Computed values

MoWO₆ in P4mm
functional: SCAN
remark: doubtful: it includes the strain energy of another functional's geometry
formation energy: -2.18 eV atom⁻¹

Hf₂PbBaO₆ in Amm2
functional: SevenNet-0 (machine-learned potential)
V/N: 14.7 Å3/atom

BaSrTi2O6 in Pmm2
functional: rev-vdW-DF2+U
calculated direct band gap: 2.533 eV
experiment: BaSrTi2O6 (alloy, Pm-3m): smallest direct gap 3.96 eV (film, optical transmittance)

B2 ZnLa
functional: r²SCAN
mean density of states in a window of roughly ±0.2 eV centred on E_F: 0.990 states/eV per atom
average band velocity magnitude at E_F: 3.992 10⁵ m/s

wurtzite CdSe in P63mc
functional: DFT-LDA
lowest zone-centre optic mode frequency (negative when imaginary): 29.82 cm^-1

Al₂GaIn₂As₅ in R3m, -1% equibiaxial strain in (11-20)
functional: GGA-PBEsol
calculated band gap E_g: 0.22 eV

SnSi₃ in P3m1
functional: GGA-PBEsol
V/N: 23.3 Å3/atom

Al₂AsPO₈ in P222, -1.6% equibiaxial strain in (100)
functional: PBE0@PBE
calculated band gap E_g: 6.22 eV

LaYHf2O7 in Imma, +0.5% biaxial strain in the (100) plane
functional: GGA-PBEsol
calculated direct band gap: 3.693 eV

AuO₂ in Cmcm
functional: r²SCAN
mean density of states in a window of roughly ±0.2 eV centred on E_F: 0.745 states/eV per atom

YScO3 in I4/mcm
functional: GGA-PBE
V/N: 12.6 Å3/atom

AlHgSc₆C₂ in P4/mmm, -2.25% equibiaxial strain in (001)
functional: GGA-PBEsol
calculated band gap E_g: 0.00 eV